DFT results

Formula; Space group; System; Method; Remark; Net moment [μB per atom]; measured
PtNi3; Pmmm; +1.6% uniaxial strain along [010]; PBE; -; 0.56; unstrained Ni0.75Pt0.25 (alloy): saturation moment per atom = 0.44 μB
Sr2Lu2Mn4O11; Cmmm; -; r2SCAN; -; 0.84; -
MnPtBi; No. 131; -; PBEsol; -; 1.47; -
CaNi2V2O8; R-3; -; r2SCAN; -; 0.00; -
MnTeO3F; No. 14; -; r2SCAN; -; 0.67; -
Sc2MnGeTe5; P3m1; -; LDA (VWN); -; 0.54; -
CoCuNiSn; No. 216; -; PBE; -; 0.13; -
Fe3Co10Pt; No. 156; under biaxial strain of -1% in the (0001) plane; PBEsol; -; 1.64; -
GdRu2Ge2; No. 139; -; LDA+SOC; -; 1.39; saturation moment per atom = 1.4 μB (in a saturating field, 2 K, vibrating-sample magnetometry)
Mg2VMn2O8; No. 31; -; PBE+U; -; 0.54; -
VNbS4; No. 65; under biaxial strain of +3% in the (001) plane; PBE; -; 0.19; -
Ag2MnSn; No. 225; in the unit cell of Ni2MnSn; LDA; -; 0.81; -
TiCrO3; No. 155; -; PBE; -; 0.40; -
MgFeAs; No. 62; -; PBE; -; 0.00; -
fct PtCo; -; -; PBEsol; not the ground state; 0.00; net moment = 1.2 μB/atom
perovskite RbMnF3; Pm-3m; -; PBEsol; not the ground state; 1.00; -
CuF2; No. 61; -; HSEsol; not the ground state; 0.33; -
HfVO4; No. 166; -; vdW-DF; -; 0.17; -
MnFe3Pt2Ni2; No. 47; -; PBEsol; -; 1.73; -
BaSrRu2O6; Imm2; -; PBE; -; 0.34; -
lithium niobate-type FeTiO3; -; in the unit cell of MnTiO3; PBEsol; -; 0.00; -
Bi2RuFeO6; No. 25; under biaxial strain of +1% in the (100) plane; LDA; doubtful; 0.33; -
MnHg; Pm-3m; -; WC; -; 0.00; -
Cr2SbTe; No. 187; +2.4% biaxial (0001) strain at constant perpendicular cell length; PBEsol; -; 1.58; -
NaYVO4; Pbcm; -; PBE+U; -; 0.00; -
FeCo4O5; No. 2; -; PBE+U; -; 0.00; -
FeCo2Au4; No. 166; -; PBEsol; -; 0.92; -
double perovskite Ba2CoWO6; -; -; PW91; -; 0.30; saturation moment per atom = 0.21 μB (in a saturating field, 1.6 K, pulsed-field magnetization)
Fe5Co3Ni2; No. 65; under biaxial strain of +2% in the (001) plane; PBEsol; -; 1.87; -
CoIr3Ni2Si3; No. 156; -; PBEsol; -; 0.13; -
Hf6VSiC4; No. 187; -; r2SCAN; -; 0.12; -
CdMnS2; No. 12; +3% biaxial (001) strain at constant perpendicular cell length; PBE; -; 0.00; -